Computed values

* trigonal TaWAl₁₀ [P312], neutral aluminum vacancy (VAl) (site 1 of 5), 36-site supercell: r2SCAN meta-GGA avg. 1NN radial relaxation around the defect (+ outward, − inward) -0.017 Å, largest host-atom relaxation distance 0.060 Å
* tetragonal Ba₂ZrTiO₆ [P4mm], tin-for-titanium substitution (SnTi), 1 out of 4: DFT (PBEsol) lattice parameter a 5.786 Å, c-axis lattice parameter 4.155 Å, ⟨dNN⟩ (dopant site, 5-fold coordination) 2.064 Å, relative change in mean atomic volume 0.735 %
* orthorhombic Ti₄GaAl₃ [Cmmm]: DFT (PBEsol) density of states within about 0.4 eV of the Fermi energy 0.843 states/eV per atom
* triclinic Gd₄LuSc₃O₁₂ [P1̄]: DFT (PBE) maximum spin magnetic moment on a single atom 6.788 Bohr magnetons, mixing enthalpy with respect to Pnma GdScO₃ and Pnma GdLuO₃ 5.189 meV atom⁻¹
* rhombohedral Si₂CGe [R3m], neutral silicon on the germanium site (SiGe) (site 1 of 2), 32-site supercell: PBEsol+D3 density of states within about 0.4 eV of the Fermi energy 0.205 states/eV per atom
* orthorhombic SnSiO₄(010) [Cmmm], 9.8 Å thick film: DFT-LDA calculated Eg (direct) 1.081 eV
* trigonal CdCu₃S₄ [P3m1], neutral copper vacancy (VCu) (site 2 of 3), pure-element reservoirs, 32-atom supercell: DFT (PBE) (remark: doubtful: it includes the strain energy of another functional's geometry) defect formation enthalpy ΔHf 1.89 eV
* KCl, (001) surface slab, slab thickness of about 12 Å: DFT-LDA calculated Eg (direct) 4.861 eV
* orthorhombic SnGeO₄ [Cmmm], neutral germanium vacancy (VGe), 24-site supercell: DFT-LDA cell spin magnetic moment 3.973 Bohr magnetons, maximum spin magnetic moment on a single atom 0.564 Bohr magnetons
* rhombohedral In₅P₄Sb(112̄0) [R3m], 4.2 Å thick film: DFT (PBEsol) average nearest-neighbour interatomic distance 2.517 Å, film thickness (nucleus to nucleus) 3.321 Å, shortest interatomic distance 2.480 Å
* α-CsCl: revPBE electron effective mass 0.44 mₑ
* Pb2SSe [R-3m], (11-20) surface, 6.5 Å film: r2SCAN meta-GGA average nearest-neighbour interatomic distance 2.884 Å, film thickness (nucleus to nucleus) 4.284 Å, shortest interatomic distance 2.823 Å
* ScAlPAs [Pmn21], neutral As-on-Al antisite, 32-atom cell, from the pure elements: DFT-LDA (remark: doubtful: it includes the strain energy of another functional's geometry) defect formation enthalpy ΔHf 1.36 eV
* orthorhombic MoP₂ [Cmc2₁]: r2SCAN meta-GGA lattice parameter a 3.164 Å, lattice parameter b 11.19 Å, c-axis lattice parameter 4.999 Å, crystallographic density Dx 5.925 g/cm³, average nearest-neighbour interatomic distance 2.263 Å, shortest interatomic distance 2.154 Å [lab value: a = 3.145, b = 11.184, c = 4.984 Å (X-ray powder diffraction, on the paper's own axes)]
* trigonal TaMoN₂ [P3̄m1]: PET-OMat-S (machine-learned potential) lowest ω_opt(Γ) (< 0 if imaginary) 147.0 cm-1
* monoclinic Cd₅SeTe₄ [Cm]: Stillinger-Weber (force field) mean atomic volume 32.7 A^3/atom